First-principles data

At the PBE0 level, ordered Mg0.5Zn0.5Se [Pmc21, No. 26] (1 + 1 superlattice) shows a computed band gap of 3.69 eV.
At the GW (G0W0 from PBE) level, ordered Sn0.5Si0.5C [P-4m2, No. 115] shows a computed band gap of 1.69 eV.
At the GW (G0W0 from PBEsol) level, Al2GaP2As [Imm2, No. 44] shows a computed band gap of 2.08 eV.
According to GGA-PBEsol, Ag2Cu2NiPdSn2 [Pm, No. 6] (3 + 3 superlattice) has a computed band gap of 0.00 eV.
According to GGA-PBEsol, a sheet of SnS2 (two layers, turned 180°, S over Sn) has a computed band gap of 1.36 eV.
At the HSE06 level, a sheet of HgGeSe2 (two layers, turned 180°, Se over Se) (remark: doubtful: the smearing may have much effect on the result) shows a computed band gap of 0.16 eV.
At the LDA level, a sheet of GeBiSbSe4 (two layers, parallel, Se over a deeper Se) shows a computed band gap of 0.00 eV.
At the HSEsol level, GdPtBi [F-43m, No. 216] shows a computed band gap of 0.00 eV.
At the HSE06@PBE level, a sheet of PbBr2 (two layers, parallel, Br over a deeper Br) shows a computed band gap of 3.44 eV.
According to r²SCAN+rVV10, a sheet of WSTe has a computed band gap of 1.44 eV.
At the r²SCAN level, InGa2AlO6 [R3, No. 146] shows a computed band gap of 3.62 eV.
According to PBE0@PBE, ordered In0.75Al0.25P [Cm, No. 8] has a computed band gap of 2.60 eV. As measured, In0.75Al0.25P (alloy, P63mc) has a band gap of 2.05 eV (nanostructure, 300 K, cathodoluminescence).
According to WC, Hf2S2TeSe [Cm, No. 8] (1 + 1 superlattice) has a computed band gap of 0.00 eV.
According to HSE06, B4AsPSb2 [R3m, No. 160] (1 + 1 superlattice) has a computed band gap of 1.11 eV.
According to GGA-PBE, Nb2HfCN2 [I4/mmm] has a computed band gap of 0.00 eV.
At the optB88-vdW level, a sheet of MoTe2 (two layers, turned 180°, Te over Te) shows a computed band gap of 1.10 eV.
According to LDA, Hf2CN [R-3m, No. 166] has a computed band gap of 0.00 eV.
According to HSE06, ThSiTe [I4/mmm, No. 139] has a computed band gap of 0.00 eV.
According to HSE06+D3(BJ), a sheet of BiSbSe3 (two layers, parallel, Se over a deeper Se) has a computed band gap of 0.69 eV.
According to HSE06@PBE, 4H-ZnSe has a computed band gap of 2.41 eV. In the lab, ZnSe (zincblende, F-43m) shows a band gap of 2.67 eV.
According to HSE06, a sheet of GaSe (two layers, turned 180°, Se over Se) has a computed band gap of 2.57 eV.
According to rev-vdW-DF2, a sheet of B2CTe has a computed band gap of 0.00 eV.
At the HSE06 level, a sheet of ZrSSe (two layers, parallel, Se over Zr) shows a computed band gap of 1.08 eV.
At the r²SCAN level, TiVO4 [Pnc2] shows a computed band gap of 0.00 eV.
At the PBE0@PBE level, ordered MgSe0.5S0.5 [P4/nmm, No. 129] (2 + 2 superlattice) shows a computed band gap of 3.85 eV.
At the LDA level, CdMgZn2Se2S2 [P3m1, No. 156] (2 + 2 superlattice) shows a computed band gap of 1.20 eV.
At the GGA-PBEsol level, a sheet of TaS2 (two layers, turned 180°, S over Ta) shows a computed band gap of 0.00 eV.
According to PBE+D3, AlInPBr [Pm, No. 6] (4 + 4 superlattice) has a computed band gap of 0.95 eV.
According to r²SCAN, CuNiInSb [P21, No. 4] (2 + 2 superlattice) has a computed band gap of 0.00 eV.
According to PBE0@PBE, ZrS2 [P-3m1, No. 164] (remark: doubtful: the step to a band edge, which was taken from another method's bands, may not hold here) has a computed band gap of 2.24 eV. Experimentally, it has a band gap of 1.68 eV (1T).
At the GW (G0W0 from PBE) level, InGaAl2P4 [Pm, No. 6] (1 + 1 superlattice) shows a computed band gap of 2.05 eV.
According to PBEsol+D3(BJ), a sheet of BiSbSe2Te (two layers, parallel, Se over Te) has a computed band gap of 0.55 eV.